formula; space group; case; theory; remark; result; lab value
trigonal Sn2PtS3Se3; P3m1, #156; -; HSE06+D3(BJ); -; calculated Eg (direct) 1.924 eV; -
CIn4Cl6O; R3m; -; RS-DDH; -; calculated Eg (direct) 3.647 eV; -
tetragonal BeLi2Cl4; I-42m, #121; on the lattice of BeLi2Br4; TM; -; calculated Eg (direct) 5.899 eV; -
BaSi2; P4332; +2% biaxial strain in the (111) plane, other dimensions held; HISS; -; "calculated Eg (direct) 0.518 eV; strain-induced change in total energy 9.311 meV per atom; mean in-plane stress σ∥ (positive = tensile) 2.833 GPa"; BaSi2 (Pnma): smallest direct gap 1.39 eV (film, 500 nm, 295 K, direct absorption edge from photocurrent spectrum)
orthorhombic ordered Ga0.25Al0.75Sb; Amm2, #38; -; GLLB-SC; -; calculated Eg (direct) 0.956 eV; -
rhombohedral Sn3Si11; R3m, #160; -; WC; doubtful: the gap is so narrow that the bands may be crossed or inverted; calculated Eg (direct) 0.269 eV; -
orthorhombic ordered ZnSe0.25Te0.75; Amm2, #38; -; HSE06; -; calculated Eg (direct) 1.690 eV; -
GaAlAsSb; P3m1; -; Hartree-Fock; -; calculated Eg (direct) 6.114 eV; -
cubic LiTiRhSn; F-43m, #216; -; r2SCAN; -; calculated Eg (direct) 1.631 eV; -
tetragonal Sc2AlN3; I4/mmm, #139; +2.25% uniaxial strain along [001], other dimensions held; SCAN; -; calculated Eg (direct) 0.832 eV; -
tetragonal RbAgCdTe2; I-4m2, #119; on the lattice of RbNaCdTe2; DD-r2SCANH; -; calculated Eg (direct) 1.687 eV; -
orthorhombic ordered Mg0.75Zn0.25O; Pmm2, #25; -; PBEsol; -; calculated Eg (direct) 2.821 eV; -
tetragonal Rb2PtF4Cl2; I4/mmm, #139; on the lattice of Cs2PtF4Cl2; r2SCAN-L; -; calculated Eg (direct) 2.031 eV; -
orthorhombic LaSe2; Immm, #71; +2.25% biaxial strain in the (010) plane; HSE06; -; "calculated Eg (direct) 2.048 eV; strain-induced change in total energy 7.410 meV per atom; mean in-plane stress σ∥ (positive = tensile) 1.723 GPa"; -
Li5NBr2; Immm; +2.25% shear strain between [010] and [100]; HSE06; -; "calculated Eg (direct) 3.531 eV; strain-induced change in total energy 0.618 meV per atom; shear stress τ 0.515 GPa"; -
trigonal BaMg2P2; P-3m1, #164; -; HLE17; -; calculated Eg (direct) 2.443 eV; -
tetragonal KAuSi2; P4/mmm, #123; -; HSE06; -; "calculated Eg (direct) 0.934 eV; hole effective mass (harmonic mean over directions) 0.516 m0"; -
monoclinic Ba2ReH7; Cm, #8; -; WC; -; calculated Eg (direct) 1.545 eV; -
orthorhombic Bi2GeO5; Cmc2_1, #36; +0.75% biaxial strain in the (100) plane; HSE12s; -; calculated Eg (direct) 3.951 eV; Bi2GeO5 (orthorhombic, Cmc21): optical gap 3.35 eV (powder, nanostructure, from absorption edge near 370 nm, nanosheet microflowers, UV-vis diffuse reflectance)
monoclinic CdBiSbF8; Cm, #8; -; TM; -; calculated Eg (direct) 4.439 eV; -
TaRhGe; F-43m; -; PBEsol0; -; calculated Eg (direct) 2.969 eV; -
tetragonal BeSe; P4_2/mnm, #136; -; TASK; -; calculated Eg (direct) 4.790 eV; BeSe (zincblende, F-43m): smallest direct gap 5.5 eV (direct gap at zone centre)
rhombohedral LiAlS2; R-3m, #166; -; B1WC; -; calculated Eg (direct) 3.467 eV; -
trigonal Mg3Cd3S4Te2; P3m1, #156; -; HISS; -; "calculated Eg (direct) 1.707 eV; hole effective mass (harmonic mean over directions) 0.488 m0"; -